Formula; Space group; System; Functional; Remark; Result; measured
zinc-blende AlP; F-43m; (110) surface, 3.9 Å film; DFT (r2SCAN); -; surface energy 0.83 J/m2; -
ordered Sn0.375Ge0.375Si0.25; P3m1; neutral Sn antisite on the Si site (Sn_Si) (next to 1 Ge and 3 Sn), calculated in a cell of 32 atoms; DFT-PBE; -; "mean outward shift of the defect site's first shell of neighbours 0.148 Å; largest shift of a host atom 0.155 Å"; -
Hf4PtCd; C2/m; (100) facet, 11.5 Å thick; DFT (r2SCAN); -; work function 4.25 eV; -
bcc tungsten; -; (110) facet, 11.3 Å thick; spline MEAM (force field); -; surface energy 2.92 J/m2; W (Im-3m): mean surface energy 2.9 J/m² (crystal-vapor)
TiNbRu2; P4/mmm; (110) surface, 6.5 Å film; PW91; doubtful: it includes the strain energy of another functional's geometry; surface energy 2.19 J/m2; -
Al3Sb2P; I-4m2; (100) facet, 4.2 Å thick; hybrid DFT (HSE06); -; electron affinity 3.54 eV; -
MoPt2-type VNi2; -; -; DFT (r2SCAN); -; "lattice constant a 2.503 Å; lattice constant b 3.531 Å; lattice constant c 7.537 Å"; a = 2.559, b = 3.549, c = 7.641 Å (diffraction, on the paper's own axes)
body-centered tetragonal indium; -; (001) facet, 6.9 Å thick; PBE+rVV10L; doubtful: it includes the strain energy of another functional's geometry; surface energy 0.53 J/m2; In (I4/mmm): mean surface energy 0.63 J/m² (generally measured just below the melting point)
ordered Hf0.5Ti0.5O2; C2/m; neutral O vacancy defect (Vac_O) (site 1 of 4), 36-atom host supercell, chemical potentials taken from the elemental phases; DFT (r2SCAN); doubtful: it includes the strain energy of another functional's geometry; formation energy 6.54 eV; -
α-vanadia; -; -; DFT (LDA); doubtful: it includes the strain energy of another functional's geometry; formation energy -2.58 eV/atom; formation enthalpy -373 kcal/mol, or -2.31 eV/atom (298 K)
rutile magnesium fluoride; -; (001) facet, 10.8 Å thick; TPSS; doubtful: it includes the strain energy of another functional's geometry; surface energy 0.95 J/m2; -
BiSbSe2Te; R3m; -; PBE+D3(BJ); -; "lattice constant a 4.166 Å; lattice constant c 28.72 Å; density 7.114 g/cm³; mean distance to the nearest neighbour 2.903 Å; mean spacing of the layers 9.572 Å"; a = 4.16, c = 29.41 Å (powder XRD of crushed crystals)
Li2PdO2; Immm; -; CHGNet 0.3.0 (machine-learned potential); -; volume 10.8 Å³/atom; volume 10.41 Å³/atom (diffraction)
Sn4As3; R-3m; Si substituting for As (Si_As) (site 1 of 2), 1/12 substitution; optB88-vdW; doubtful: it includes the strain energy of another functional's geometry; substitution energy 0.95 eV; -
GaPN2O; Cm; (010) facet, 8.8 Å thick; PBE0@PBE; -; electron affinity 3.44 eV; -
Heusler TiCo2Sn; Fm-3m; Zn substituting for Co (Zn_Co), 1/16 substitution; DFT-PBEsol; -; "density of states within about 0.4 eV of the Fermi level 0.531 states/eV per atom; spin polarisation near the Fermi level 3.34 %; net spin moment of the cell 14.84 μB; largest spin moment on one atom 1.072 μB"; -